Computed values

| Formula | Space group | Case | experimental value | Method | Remark | Result |
|---|---|---|---|---|---|---|
| Ta2Pt | I4/mcm | - | - | r2SCAN meta-GGA | - | B0 251 GPa |
| In3Ga2PSb4 | R3m | (11-20) face, film thickness 6.6 Å | - | HSEsol | - | computed band-gap energy 0.7 eV |
| Si | P2_1/m | - | Si (Fd-3m): volume 20.02 Å³/atom (298 K, diffraction) | r2SCAN meta-GGA | - | mean atomic volume 21 A^3/atom |
| Sr3MnNi2O9 | P-3m1 | - | - | PET-OMat-S (machine-learned potential) | doubtful: the cell and its end members may not have kept one structure | energy of mixing ΔE_mix (reference states: SrNiO3 and SrMnO3, both in space group Pm-3m) -15.49 meV/atom |
| LaYRu2Si2 | P4mm | - | - | r2SCAN meta-GGA | - | average DOS within approximately ±0.4 eV of the Fermi level 0.612 states/eV per atom |
| NbNi2Si2 | I4/mmm | - | - | HSE12s | - | average DOS within approximately ±0.4 eV of the Fermi level 0.321 states/eV per atom |
| Hf2ZrTi2S10 | C2/m | - | - | r²SCAN+D3(BJ) | - | E_form -1.7 eV atom⁻¹ |
| MgAuCu2 | P4/mmm | neutral N interstitial, 32-atom cell, from the pure elements | - | r²SCAN+SOC | - | formation energy E_f 0.6 eV |
| SnSe2 | Fdd2 | - | SnSe2 (P-3m1): formation enthalpy -124.7 kJ/mol (298 K) | WC | doubtful: it includes the strain energy of another functional's geometry | E_form -0.2 eV atom⁻¹ |
| Cr3Si-type Ti3Pt | - | substitutional Ca impurity at the Pt site, substitution level 1/8 | - | r2SCAN meta-GGA | - | cell parameter a 5.080 angstrom; mean dopant–neighbour distance over the 12 closest atoms 3.006 angstrom; ΔV_atom/V_atom 3.319 % |
| Ni3GeSi2 | P21/m | neutral Ge-on-Ni antisite (next to 2 Ge, 4 Ni and 4 Si), 24-atom cell, from the pure elements | - | r²SCAN+rVV10 | - | formation energy E_f 3.7 eV |
| SrAu2SnSe4 | I222 | - | - | BLYP | doubtful: it includes the strain energy of another functional's geometry | E_form -0.6 eV atom⁻¹ |
| Au6AgIn2 | P42/mnm | (100) surface, 13.3 Å film | - | vdW-DF-cx | doubtful: it includes the strain energy of another functional's geometry | specific surface energy 1.4 J m-2 |
| Li5NBr2 | Immm | substitutional Cl impurity at the Br site, substitution level 1/8 | - | HSE06 hybrid DFT | - | computed max. energy gap near EF 3.320 eV; computed electronic gap between occupied and empty levels 3.320 eV |
| CsY2TlSe4 | P-6m2 | (11-20) surface, 10.3 Å film | - | optPBE-vdW | doubtful: it includes the strain energy of another functional's geometry | specific surface energy 0.6 J m-2 |
| Ti2VMo2 | - | thin (0001)-oriented layer, thickness ≈ 14 Å, indices referred to the ordered cell, Nb substituted for the outermost Ti | - | HSE06 hybrid DFT | - | average DOS within approximately ±0.2 eV of the Fermi level 0.852 states/eV per atom |
| IrO2 | P42/mnm | Sc substituting for Ir, 1 in 8 | - | rMS-RPBEl | - | average DOS within approximately ±0.4 eV of the Fermi level 0.478 states/eV per atom |
| ZrInTe | I4/mmm | - | - | MACE-MPA-0 (machine-learned potential) | - | single-crystal elastic constant C44 40.03 GPa; Poisson's ratio (Hill) 0.295; longitudinal wave speed cL in a polycrystal 4.151 km/s; transverse elastic wave velocity in the polycrystal 2.238 km/s; θD^el 256.4 K |
| NbOI3 | C2 | substitutional Zr impurity at the Nb site, substitution level 1/6 | - | r²SCAN+rVV10 | - | energy of substitution -1.3 eV |
| MnPt4PdAs | P4/mmm | neutral Pd monovacancy, 28-atom supercell, referenced to the pure elements | - | PET-OMat-S (machine-learned potential) | - | formation energy E_f 1.4 eV |
| Cu5In | P-62m | (10-10) surface, 11.9 Å film | - | SG4 | doubtful | average DOS within approximately ±0.2 eV of the Fermi level 0.426 states/eV per atom |
| NiPdAuZn3 | I4/mmm | - | - | HSE06 hybrid DFT | - | B0 140 GPa |
| Sr2CuF6 | Cmce | neutral F monovacancy (3-fold site), 36-atom supercell, referenced to the pure elements | - | HSE06 hybrid DFT | doubtful: it includes the strain energy of another functional's geometry | formation energy E_f 4.4 eV |
| In2Ga2SSe3 | Pm | neutral Ga vacancy (next to 1 Ga, 2 S and 1 Se), 32-atom cell, from the pure elements | - | HSE06+D3(BJ) | doubtful: it includes the strain energy of another functional's geometry | formation energy E_f 3.3 eV |
| HfWO5 | Pm | - | - | DFT-LDA | - | mean atomic volume 12 A^3/atom |
| In7P6Sb | Cm | - | - | HISS | - | computed max. energy gap near EF 0.426 eV; computed electronic gap between occupied and empty levels 0.426 eV |
| MnCo3PtNi3 | Pmm2 | Al substituting for Co (next to 4 Co, 2 Mn, 4 Ni and 2 Pt), 1 in 12 | - | r2SCAN meta-GGA | - | average DOS within approximately ±0.4 eV of the Fermi level 0.787 states/eV per atom; degree of spin polarisation around EF -57.82 %; net magnetic moment of the simulation cell (spin only) 44.6 μ_B; largest local magnetic moment (spin contribution) 3.561 μ_B |
| ZrCuGe | P4/nmm | substitutional Pt impurity at the Cu site, substitution level 1/8 | - | r²SCAN-L | doubtful: it includes the strain energy of another functional's geometry | energy of substitution -0.8 eV |
| α-TiCu4 | - | (100) face, film thickness 8.7 Å | - | HSE06 hybrid DFT | - | work function 4.5 eV |
| BaMgAg2In | I-4m2 | - | - | DFT (PBEsol) | - | mean atomic volume 26 A^3/atom |
| ordered In0.4Al0.6N | C2 | neutral N monovacancy (next to 2 Al and 2 In), 30-atom supercell, referenced to the pure elements | - | PET-OMAD-S (machine-learned potential) | - | formation energy E_f 2.5 eV |
| Ca2Ti3O8 | C2/m | (110) surface, 10.4 Å film | - | r²SCAN+D3(BJ) | - | ionisation energy 6.3 eV |